Formula  Space group  Case  Theory  Remark  Result  experiment
silver cadmium bromide (AgCdBr3)  #148  -  DFT-HSE06  -  computed smallest direct band-gap energy E_g,dir 3.25 eV; ρ_calc 4.92 g/cm³; ΔE vs. competing phases 19 meV atom⁻¹  -
sodium uranium oxide (Na4UO5)  #87  -  DFT-r2SCAN  -  net magnetization 0.00 μ_B/atom  -
YSeBr  #59  -  r²SCAN+rVV10  or more  maximum eigenvalue of the hole effective-mass tensor 50 m_0  -
LiBa2SbTe  P-6m2  -  r²SCAN+rVV10  -  formation energy -1.50 eV/atom  -
KAcO2  P63/mmc  -  DFT-PBEsol  -  net magnetization 0.00 μ_B/atom  -
Ca2NH  I41/amd  -  r²SCAN+D3  -  ρ_calc 2.56 g/cm³; ΔE vs. competing phases 12 meV atom⁻¹  -
rubidium palladium telluride (Rb2PdTe2)  #71  -  r²SCAN+rVV10  -  min. optical phonon freq. 43 cm⁻¹; highest Γ-point phonon frequency including LO–TO splitting 202 cm⁻¹  -
TiReTc intermetallic  #63  wavelength: 633, thickness: 10  PBEsol, from the optical spectrum  -  intraband plasma frequency 5.65 eV  -
ScPt intermetallic  #63  -  DFT-r2SCAN  -  formation energy -1.28 eV/atom  ScPt (Pm-3m): formation enthalpy = -209.6 kJ/mol
Ni2Po2Cl  #166  -  DFT-r2SCAN  -  r2SCAN resistivity of a square wire of width 8 nm at 300 K 29.3 μΩ·cm  -
ZnSn4O2(BO3)2  #81  -  DFT-r2SCAN  -  formation energy -1.71 eV/atom  -
In5Se5Br3  #156  -  DFT-HSE06  -  computed smallest direct band-gap energy E_g,dir 1.97 eV  -
Ti2GaN MAX phase  -  -  DFT-r2SCAN  -  spin polarization P of the electric current (P < 0 for minority spin) 0.0 %; ω_p,min over all directions 3.77 eV; maximum directional plasma frequency ω_p,max 3.84 eV; ρ_0λ 15.3 10⁻¹⁶ Ω m²; best-axis resistivity scaling figure of merit ρ_0 × λ 13.9 10⁻¹⁶ Ω m²; ρ × λ (worst-case axis) 16.1 10⁻¹⁶ Ω m²  -
α-MgCl2  R-3m  -  r²SCAN+rVV10  -  ρ_calc 2.38 g/cm³; ΔE vs. competing phases -1445 meV atom⁻¹; cohesive energy of the solid 3.71 eV/atom  density = 2.325 g/cm³ (chloromagnesite), cohesive energy = 247 kcal/mol (total bonding energy per mole of formula units)
Tm2Cd6Zn intermetallic  #191  -  DFT-r2SCAN  -  V/N 22.1 Å3/atom  -
AcIn3  Pm-3m  -  DFT-r2SCAN  -  formation energy -0.49 eV/atom  -